DFT results

Calculations on ilmenite-type ZnSnO3 [R-3] with optB86b-vdW yield a total magnetic moment per atom of 0.00 μB per atom.
Calculations on the (13-1) surface of LiSnTe2 [C2/c] with r2SCAN+rVV10 yield a surface energy γ of 0.44 J/m².
With r2SCAN, we obtain for BaIn2 [Imma] a specific surface energy of the easiest face in its most favourable termination of 0.47 J/m² and a work function Φ for the most stable facet and termination of 2.73 eV.
With r2SCAN, harmonic, we obtain for cubic Mg2Ge a r2SCAN-calculated lowest optical vibrational frequency at Γ (minus sign for imaginary modes) of 220 1/cm, a max. phonon frequency at q = 0 (r2SCAN, without NAC) of 262 1/cm, a lowest cell-doubling phonon frequency (r2SCAN, negative if imaginary) of 94 1/cm, a r2SCAN most negative phonon frequency (0 if no imaginary modes) of 0 1/cm, an upper limit of the r2SCAN phonon spectrum of 344 1/cm and a r²SCAN mean phonon frequency of 196 1/cm.
Calculations on the monoclinic Nb3WMo6 (11-1) surface [P21/m] with r2SCAN yield a surface energy γ of 3.30 J/m².
With r2SCAN, we obtain for hexagonal Hf4AlC2N [P63/mmc] a ΔHf of -1.16 eV atom⁻¹.
Calculations on Sr2Cd6Sn3 [P-62m] with PBEsol yield a calculated energy band gap of 0.00 eV.
With r2SCAN+D4, we obtain for NbTe2 [P63/mmc] an E_exf of 17.6 meV/Å^2 and an exfoliation energy excluding the vdW contribution of 5.37 meV/Å^2.
Calculations on AlTi2O5 [Cmcm] with r2SCAN+U (remark: the crystal is unstable) yield a decomposition energy per O2 released of 6.88 eV per molecule.
Calculations on the (201) surface plane of monoclinic SrLaO2(O2) [Cm] with r2SCAN+rVV10 yield a surface energy γ of 0.75 J/m².
With r2SCAN+rVV10, we obtain for the (111) surface of Co2AuTe4 [Fd-3m] (no spin) a surface energy γ of 0.92 J/m².
Calculations on ferroelectric orthorhombic HfO2 with HSE06 yield a calculated min. direct gap of 6.33 eV. Measurements on HfO2 (monoclinic, P21/c) find a smallest direct gap of 5.61 eV (powder, 300 K, diffuse reflectance).